First-principles data

Formula & Symmetry & System & Functional & Remark & Result & measured \\
\hline
GaTlSeTe & - & sheet & hybrid DFT (HSE06) & - & calculated VBM–CBM gap 0.28 eV & - \\
Cu2Se & Pn-3m & - & revPBE & doubtful & B$_{0}$ 43 GPa & - \\
Hf5NbN6 & C2/m & - & DFT (LDA) & - & mean density of states in a window of roughly ±0.4 eV centred on E$_{F}$ 0.284 states/eV per atom & - \\
WC-type WN & - & - & PET-OMat-S (machine-learned potential) & - & volume 10.4 Å^3/atom & volume 10.23 Å³/atom (diffraction) \\
MoS$_{2}$ & - & sheet & hybrid DFT (HSE06) & - & calculated minimum vertical band gap 2.315 eV & - \\
Heusler Co2MnSi & Fm-3m & +2.25% shear strain between [110] and [001] & DFT-PBE & - & mean density of states in a window of roughly ±0.2 eV centred on E$_{F}$ 0.293 states/eV per atom; mean Fermi velocity ⟨v$_{F}$⟩ 5.316 10⁵ m/s; spin polarization near the Fermi level 99.38 %; largest local magnetic moment (spin contribution) 2.843 μ_B & unstrained Co2MnSi (Heusler, Fm-3m): ordered moment 3.57 μB (for Mn) \\
corundum-type In$_{2}$O$_{3}$ & - & +1% biaxial strain parallel to (10$\bar{1}$0) & DFT-PBE & - & c 14.92 angstrom; volumetric mass density 6.869 g cm⁻³; nearest-neighbor distance averaged over all atoms 2.161 angstrom; shortest In–neighbor distance in the first coordination shell 2.161 angstrom; longest In–neighbour distance in the first coordination sphere 2.306 angstrom; out-of-plane strain ε$_{⊥}$ for the (10$\bar{1}$0) orientation -0.891 % & unstrained In2O3 (corundum type, R-3c): a = 5.49, c = 14.52 Å; unstrained In2O3 (hexagonal, R-3c): density 7.311 g/cm³ \\
MoSSe & - & sheet & DFT (LDA) & doubtful & E$_{vac}$ − E$_{CBM}$ 4.51 eV & - \\